DFT-r2SCAN gives Cu4HgSn in F-43m a volume of 14.8 Å³/atom.
DFT-r2SCAN gives LiRuPdSb in P4/nmm a volume of 15.0 Å³/atom.
DFT-r2SCAN predicts that W3Si2 in I4/mmm has a volume of 14.4 Å³/atom.
DFT-HSE06 predicts that zinc-blende LaN has a volume of 21.9 Å³/atom. When LaN (Fm-3m) is measured, the volume is 18.50 Å³/atom (diffraction).
DFT-r2SCAN predicts that Sr4La5C18 in C2/m has a volume of 17.7 Å³/atom.
DFT-r2SCAN predicts that ordered AgGa0.5Al0.5Se2 in I-4 has a volume of 24.7 Å³/atom.
DFT-r2SCAN gives RuIr2ZnGa2Ge2 in Pnna a volume of 15.0 Å³/atom.
r2SCAN+rVV10 gives Mo(PO4)N in P4/n a volume of 11.9 Å³/atom.
r2SCAN+U gives Cd2Ni3TeO8 in P4332 a volume of 12.1 Å³/atom.
DFT-r2SCAN gives YMn2H6 in F-43m a volume of 8.2 Å³/atom.
r2SCAN+rVV10 gives Zn4In2As3I5 in Amm2 a volume of 31.0 Å³/atom.
r2SCAN+rVV10 predicts that Ca2PbGeTe4 in Cmmm has a volume of 31.1 Å³/atom.
DFT-r2SCAN gives BePd2S3 in P-4m2 a volume of 17.4 Å³/atom.
DFT-r2SCAN gives VSi2 in Fddd a volume of 12.5 Å³/atom. In experiments on VSi2 (P6422), the volume is 12.82 Å³/atom (diffraction).
DFT-r2SCAN gives Cu3Ge in P63/mmc a volume of 13.3 Å³/atom.
r2SCAN+U gives BaCuF4 in I4/mcm a volume of 16.4 Å³/atom. When BaCuF4 (Cmc21) is measured, the volume is 14.46 Å³/atom (diffraction).
r2SCAN+rVV10 predicts that Ga2GeTe4 in I4 has a volume of 30.2 Å³/atom.
DFT-r2SCAN gives Ti4Nb3Al in Im-3m a volume of 17.3 Å³/atom.
DFT-r2SCAN gives VMoMn2Si2 in P-62m a volume of 13.1 Å³/atom.
DFT-r2SCAN gives K2S2O6 in P321 a volume of 17.4 Å³/atom. In the lab, it shows a volume of 17.40 Å³/atom (diffraction).
DFT-r2SCAN predicts that KNa2AlF6 in R3 has a volume of 12.7 Å³/atom.
DFT-r2SCAN gives VRu2Rh8Ir in Pmm2 a volume of 13.6 Å³/atom.
r2SCAN+rVV10 gives Hg2CdZnSe4 in I-42m a volume of 27.0 Å³/atom.
DFT-r2SCAN gives Hf7C5Cl4 in P-3m1 a volume of 16.2 Å³/atom.
DFT-r2SCAN predicts that FeCo2Ni in P4/mmm has a volume of 10.9 Å³/atom.
DFT-r2SCAN predicts that LaGaO in P4/nmm has a volume of 22.5 Å³/atom.
DFT-PBEsol predicts that Zn(OH)Cl in Pna21 has a volume of 15.9 Å³/atom.
DFT-r2SCAN gives Sc2BiS in R-3m a volume of 21.9 Å³/atom.
DFT-HSE06 predicts that AgInGaAsS2 in Imm2 has a volume of 24.1 Å³/atom.
r2SCAN+D4 gives ScGeTe3 in P21/m a volume of 29.9 Å³/atom.
DFT-r2SCAN predicts that Zn3Al in R-3m has a volume of 14.7 Å³/atom.
DFT-r2SCAN gives Rb3MgTiBr9 in P6322 a volume of 32.5 Å³/atom.